Simulation summary

perovskite gadolinium scandium oxide, (001) biaxial strain, ε = +3% by PBE → largest atomic spin magnetic moment 6.778 μ_B, strain energy 18.40 meV atom⁻¹, average in-plane stress (tensile positive) 7.670 GPa
AlNiF5 (space group C2/m), (001) biaxial strain, ε = -1.6% by PBEsol → largest atomic spin magnetic moment 1.692 μ_B, average in-plane stress (tensile positive) -5.121 GPa
VCo2O5 (space group Cmc21) by PBE+U → largest atomic spin magnetic moment 2.870 μ_B
CoMn4Li7O12 (space group C2), +2% (001) biaxial strain, out-of-plane dimension fixed by PBE0 (remark: not the ground state) → largest atomic spin magnetic moment 3.721 μ_B
GdZnTl (space group P63/mmc), +1.6% biaxial strain in the (0001) plane by r2SCAN → largest atomic spin magnetic moment 7.304 μ_B
BaSrFeBiO6 (space group F-43m), +2.4% biaxial strain in the (001) plane by LDA (remark: not the ground state) → largest atomic spin magnetic moment 2.496 μ_B
titanium(III) bromide, nanosheet, biaxial strain ε∥ = +1.5% by PBEsol → largest atomic spin magnetic moment 0.749 μ_B, strain energy 1.181 meV atom⁻¹, mean normal membrane stress (tension positive) 0.379 N/m
Ta2V2Ni2C (space group I-4m2) by PBE → largest atomic spin magnetic moment 0.000 μ_B
Cr2Tl3SbO6 (space group C2/m) by PBE+U → largest atomic spin magnetic moment 2.990 μ_B
MnMgO2 (space group C2/m) by PBEsol → largest atomic spin magnetic moment 4.358 μ_B
vanadium dichloride (space group C2/m), shear strain of +3% between the [010] and [001] directions by PBE+D3(BJ) → largest atomic spin magnetic moment 2.474 μ_B, strain energy 0.495 meV atom⁻¹, shearing stress 0.266 GPa
nickel tantalate (space group P-1) by PBE → largest atomic spin magnetic moment 1.586 μ_B [measured: NiTa2O6 (P42/mnm): ordered moment = 1.6 μB (for Ni, 1.5 K, neutron powder diffraction)]
CoRuLi4O6 (space group C2) by PBE+U → largest atomic spin magnetic moment 1.900 μ_B
BiTiLa2O6 (space group R3), at 4 GPa by PBE+U → largest atomic spin magnetic moment 0.401 μ_B
MnNiP2S6 (space group C2), -1.2% biaxial strain in the (001) plane by LDA → largest atomic spin magnetic moment 3.839 μ_B, strain energy 2.901 meV atom⁻¹, average in-plane stress (tensile positive) -2.273 GPa
NbFeLiO4 (space group Imma), shear strain of +3% between the [100] and [010] directions by vdW-DF-C09 → largest atomic spin magnetic moment 3.582 μ_B
KLiMnS2 (space group I-4m2) by PW91 (remark: not the ground state) → largest atomic spin magnetic moment 4.275 μ_B
PdCrO2 (space group C2/m), -3% uniaxial strain along [010] by PBE → largest atomic spin magnetic moment 2.613 μ_B, strain energy 7.600 meV atom⁻¹, longitudinal stress in uniaxial tension (+) or compression (−) -6.939 GPa [measured: PdCrO2 (R-3m): ordered moment = 2.2 μB (for Cr, at 2 K, by neutron diffraction, on a single crystal)]
VBa3F10 (space group Cmcm) by PBE+U → largest atomic spin magnetic moment 1.040 μ_B
EuRh2As2 (space group I4/mmm), on the lattice of EuFe2As2 by PW91 → largest atomic spin magnetic moment 6.603 μ_B
SnNiSb (space group Pbca) by PBE → largest atomic spin magnetic moment 0.000 μ_B
ReTi3S8 (space group P-6m2), fixed Mo3ReS8 cell by WC → largest atomic spin magnetic moment 0.000 μ_B
Cs2AgCrCl6 (space group P-3m1), -2% uniaxial strain along [11-20] by PBE → largest atomic spin magnetic moment 2.864 μ_B, strain energy 0.879 meV atom⁻¹, longitudinal stress in uniaxial tension (+) or compression (−) -0.388 GPa
Fe3Co3Si2 (space group R3m), -4.5% biaxial strain in the (0001) plane by LDA → largest atomic spin magnetic moment 2.779 μ_B
Ho3YN4 (space group Pm-3m) by HSE06+D3(BJ) → largest atomic spin magnetic moment 3.973 μ_B
rhombohedral lanthanum orthoferrite, AFM, alternating (0001) planes by LDA → largest atomic spin magnetic moment 3.592 μ_B [measured: LaFeO3 (orthorhombic perovskite, Pnma): ordered moment = 3.9 μB (for Fe)]
VHfCN (space group P4/mmm), on the lattice of TiHfCN by r2SCAN (remark: doubtful) → largest atomic spin magnetic moment 1.597 μ_B
ZrMnO3 (space group R-3) by WC → largest atomic spin magnetic moment 4.471 μ_B
CeOTe (space group P3m1), +1.6% (11-20) biaxial strain, out-of-plane dimension fixed by PBE → largest atomic spin magnetic moment 0.178 μ_B, strain energy 2.098 meV atom⁻¹, average in-plane stress (tensile positive) 0.851 GPa
manganese dichloride (space group P-3m1) by LDA (remark: not the ground state) → largest atomic spin magnetic moment 4.745 μ_B
rutile-type ferrous fluoride, uniaxial strain ∥ [001]: +1% by r2SCAN → largest atomic spin magnetic moment 3.685 μ_B, strain energy 0.377 meV atom⁻¹, longitudinal stress in uniaxial tension (+) or compression (−) 1.095 GPa [measured: unstrained FeF2 (rutile, P42/mnm): ordered moment = 3.93 μB (single crystal, for Fe, high-energy nonresonant magnetic x-ray diffraction)]
VFe2O3F3 (space group Pmn21) by PBE+U → largest atomic spin magnetic moment 3.750 μ_B